Ga3AlBP5 (R3m) / DFT-HSE06 / ΔH_f -0.38 eV atom⁻¹
Pd2PtSe6 (R-3) / DFT-HSE06 (remark: doubtful: it includes the strain energy of another functional's geometry) / ΔH_f -0.35 eV atom⁻¹
CoNi5 (Cmmm) / r2SCAN+rVV10 / ΔH_f 0.00 eV atom⁻¹
defect chalcopyrite CdGa2Se4 / vdW-DF2 / ΔH_f -0.61 eV atom⁻¹
rhombohedral In2Al5As4Sb3 (R3m, No. 160) / PET-OMat-S (machine-learned potential) / ΔH_f -0.25 eV atom⁻¹
rhombohedral ordered AgMg0.5Hg0.5F3 (R-3, No. 148) / rev-vdW-DF2 / ΔH_f -1.87 eV atom⁻¹
hexagonal CsCaScF6 (P-6, No. 174) / revTPSS / ΔH_f -3.55 eV atom⁻¹
orthorhombic ordered InP0.5Sb0.5 (Pmn2_1, No. 31) / DFT-PBEsol / ΔH_f -0.09 eV atom⁻¹
cubic LiScIrAs (F-43m, No. 216) / vdW-DF3-opt1 / ΔH_f -0.77 eV atom⁻¹
BaAu2Ga2 (I4/mmm) / DFT-HSE06 / ΔH_f -0.56 eV atom⁻¹
rhombohedral CsKPdH2 (R3m, No. 160) / N12 / ΔH_f -0.10 eV atom⁻¹
monoclinic ScCuSSe (C2/m, No. 12) / SCAN (remark: doubtful: it includes the strain energy of another functional's geometry) / ΔH_f -1.38 eV atom⁻¹
Al3B2As4Sb (R3m) / DFT-PBEsol / ΔH_f 0.06 eV atom⁻¹
cubic YbPdCu4 (F-43m, No. 216) / MACE-MPA-0 (machine-learned potential) / ΔH_f -0.35 eV atom⁻¹
rhombohedral BePb3S2Te2 (R3m, No. 160) / SCAN (remark: doubtful: it includes the strain energy of another functional's geometry) / ΔH_f -0.36 eV atom⁻¹
monoclinic Ag2ZnSnS3Se (Cm, No. 8) / PET-OMAD-S+D3(BJ) (machine-learned potential) / ΔH_f -0.37 eV atom⁻¹
Ca4ClF7 (Pm) / PET-MAD-S 1.6 (machine-learned potential) / ΔH_f -3.98 eV atom⁻¹
A15 Mo3Si / MACE-MPA-0 (machine-learned potential) / ΔH_f -0.32 eV atom⁻¹; vs experiment: formation enthalpy -125.2 kJ/mol (single crystal, 298 K)
NbRh2Al (P4/mmm) / DFT-HSE06 (remark: doubtful: it includes the strain energy of another functional's geometry) / ΔH_f -0.98 eV atom⁻¹
Ca2ZnTe2S (Immm) / DFT-PBEsol / ΔH_f -1.24 eV atom⁻¹
orthorhombic AgCuAl2 (Pmm2, No. 25) / PET-OMAD-S (machine-learned potential) / ΔH_f -0.08 eV atom⁻¹
BaPdZnIn (R3m) / TM (remark: doubtful: it includes the strain energy of another functional's geometry) / ΔH_f -0.40 eV atom⁻¹
tetragonal CaZnSi (P4/nmm, No. 129) / DFT (LDA) / ΔH_f -0.51 eV atom⁻¹
trigonal CaAl2C2 (P-3m1, No. 164) / DFT-r2SCAN / ΔH_f -0.41 eV atom⁻¹
trigonal ordered Rb0.5Na0.5AgSe (P-3m1, No. 164) / DFT-PBEsol / ΔH_f -0.62 eV atom⁻¹
rhombohedral MgGa4As4Se (R3m, No. 160) / PET-OMAD-S+D3(BJ) (machine-learned potential) / ΔH_f -0.41 eV atom⁻¹
BeZnTeSe (P1) / DFT-HSE06 / ΔH_f -0.65 eV atom⁻¹
orthorhombic FePt (Pmma, No. 51) / OFR2 (remark: doubtful: it includes the strain energy of another functional's geometry) / ΔH_f -0.19 eV atom⁻¹; vs experiment: FePt (P4/mmm): formation enthalpy -46 kJ/mol, or -0.2384 eV/atom (high-temperature direct synthesis calorimetry)
B2 AuMg (Pm-3m) / RPA@r2SCAN / ΔH_f -0.57 eV atom⁻¹
rhombohedral ordered Cd0.2Hg0.6Zn0.2Te (R3m, No. 160) / SOGGA11 / ΔH_f -0.35 eV atom⁻¹
monoclinic MgRuO4 (P2/c, No. 13) / DFT-r2SCAN / ΔH_f -1.57 eV atom⁻¹
rhombohedral ordered Zn0.2Hg0.8S0.4Te0.6 (R3m, No. 160) / DFT-r2SCAN / ΔH_f -0.27 eV atom⁻¹